Calculated properties

Crystal, Space group, Case, Method, Remark, Result, experiment
MgZnHg2SeTe3, Aem2, -, DFT-PBEsol, -, ΔE_f -0.43 eV/atom, -
HfZr3O8, P1, -0.75% biaxial strain in the (001) plane, DFT-r2SCAN, doubtful, electron band mass 1.92 m0, -
InGeS3, No. 12, -, evGW0@r2SCAN, -, calculated VBM–CBM gap 1.98 eV, -
NiAgAl2, No. 225, -, PET-OMat-S (machine-learned potential), -, bulk modulus B 128 GPa, -
SnSb2O6, No. 15, -2.4% biaxial (001) strain at constant perpendicular cell length, M06-SX, -, calculated direct band gap 0.801 eV, -
ordered W0.5Mo0.5S1.5Se0.5, -, "free-standing 2D crystal, in-plane uniaxial ε = +2%, ⊥ shortest lattice translation, other dimensions kept constant", PET-OMat-S (machine-learned potential), without LO-TO splitting, maximum zone-center phonon frequency (no LO-TO splitting) 425 1/cm, -
orthorhombic perovskite potassium niobate, -, pressurized to 5 GPa, mTASK, doubtful, hole effective mass m_h* harmonically averaged over directions 1.490 m0, -
SnH7N3O3, No. 14, -, rVV10, -, hole effective mass m_h* harmonically averaged over directions 2.803 m0; Voigt–Reuss–Hill shear modulus 4.97 GPa; E_VRH 13.35 GPa; Poisson's ratio (Voigt–Reuss–Hill average) 0.342, -
K4Li2AlGaP4, I222, at 2 GPa, DFT-r2SCAN, doubtful, hole effective mass m_h* harmonically averaged over directions 1.980 m0, -
V5CuOs4, P4/mmm, -, PET-OMat-S (machine-learned potential), -, minimum optical phonon frequency ω_min at the Γ point (imaginary modes negative) 59.42 1/cm, -
SrAu2, No. 191, -, PET-OMat-S (machine-learned potential), -, bulk modulus B 46 GPa, -
kyanite (Al2SiO5), -, "ε_[010] = +3%, uniaxial", M05, -, calculated direct band gap 9.026 eV, "unstrained Al2SiO5 (kyanite, P-1): band gap 9.4 eV (300 K, normal-incidence specular reflectance)"
ordered In0.6Al0.4As0.8Sb0.2, No. 160, -, mTASK, -, electron band mass 0.08 m0, -
WV3O8, No. 65, biaxially strained by +1% in the (001) plane, DFT-r2SCAN, -, density of electronic states g(E) within roughly 0.4 eV on either side of the Fermi level 0.337 states/eV per atom; spin polarization near the Fermi level 98.36 %; maximum local spin moment 1.684 Bohr magnetons; strain energy per atom 2.464 meV atom⁻¹; mean biaxial stress (tension positive) 4.220 GPa, -
FeCo2Ga4, No. 139, biaxially strained by -2.4% in the (001) plane, DFT-PBEsol, -, unit-cell parameter a 5.469 Å; lattice parameter c 5.878 Å; ρ 8.551 g cm⁻³; mean NN distance 2.429 Å; shortest bond length from Ga to its first coordination sphere 2.429 Å; longest Ga bond length in the first coordination shell 2.429 Å, -
Mn2FeSi, No. 139, -, DFT (LDA), -, total magnetic moment per atom 0.51 μB per atom, -
Na2LiCa6N3Se3, No. 12, biaxially strained by +1.5% in the (100) plane, DFT-r2SCAN, -, volume per atom 20.3 Å3/atom, -
Pt3Ni, No. 123, "ε_[001] = -0.8%, uniaxial", DFT-PBEsol, -, total magnetic moment per atom 0.37 μB per atom, -
ordered HgTe0.5S0.5, No. 1, "ε_[100] = +2.4%, uniaxial", DFT-HSE06, -, calculated direct band gap 1.427 eV, -
ZrZnPbAl, No. 47, biaxially strained by -2.4% in the (001) plane, GAM, -, density of electronic states g(E) within roughly 0.2 eV on either side of the Fermi level 0.428 states/eV per atom; mean Fermi speed 5.844 10⁵ m/s; strain energy per atom 11.64 meV atom⁻¹; mean biaxial stress (tension positive) -3.984 GPa, -
Cs2MnF5, P4/mmm, +1.5% biaxial strain in the (001) plane, DFT-PBEsol, not the ground state, out-of-plane strain normal to (001) -0.674 %, -
Cs2InH5, No. 123, -, PET-OMAD-S (machine-learned potential), -, minimum optical phonon frequency ω_min at the Γ point (imaginary modes negative) 46.76 1/cm, -
H3GaNF3, No. 39, biaxially strained by +0.75% in the (010) plane, DFT-r2SCAN, -, unit-cell parameter a 5.497 Å; unit-cell parameter b 5.424 Å; lattice parameter c 9.694 Å; ρ 3.304 g cm⁻³; mean NN distance 1.461 Å; shortest bond length from F to its first coordination sphere 1.858 Å, "H3GaNF3 (Aem2): a = 5.446, b = 5.446, c = 9.866 Å (diffraction, on the paper's own axes)"
Rb5AgO2Te, P4/mmm, -, DD-r2SCANH, -, calculated VBM–CBM gap 3.51 eV, -
VPt3, No. 221, biaxially strained by +1% in the (001) plane, LDA (VWN), -, density of electronic states g(E) within roughly 0.2 eV on either side of the Fermi level 1.100 states/eV per atom; spin polarization near the Fermi level 74.18 %; maximum local spin moment 1.323 Bohr magnetons, "unstrained VPt3 (phase not stated): ordered moment 1 μB (for V, 1.7 K, atomically ordered)"
ZrTaSnTe6, No. 8, -, optPBE-vdW, -, volume per atom 32.0 Å3/atom, -
Ti4RuNiAl6, No. 44, -, HISS, -, density of electronic states g(E) within roughly 0.4 eV on either side of the Fermi level 0.430 states/eV per atom, -
CsCuZnSe2, No. 67, -, DFT-r2SCAN, -, electron band mass 0.41 m0, -
ordered Sr2CaSn0.5Ge0.5Se4, No. 12, -, DFT-r2SCAN, doubtful, hole effective mass m_h* harmonically averaged over directions 0.782 m0, -
Pb2Hg3S4Se, No. 44, -, MS-PBEl, doubtful, electron band mass 0.43 m0, -
AcCd2BiO6, No. 146, "R3 configuration, 50% heteroatomic pairs", DFT-PBEsol, -, volume per atom 14.5 Å3/atom, -
In2CuAu3Sn3, No. 156, -, vdW-DF-C09, -, volume per atom 22.9 Å3/atom, -